C7H6Cl2O3S (P-1): theory against experiment

Volume: calculated: r2SCAN+rVV10 11.91 Å³/atom | experiment: 12.39 Å³/atom (180 K, diffraction)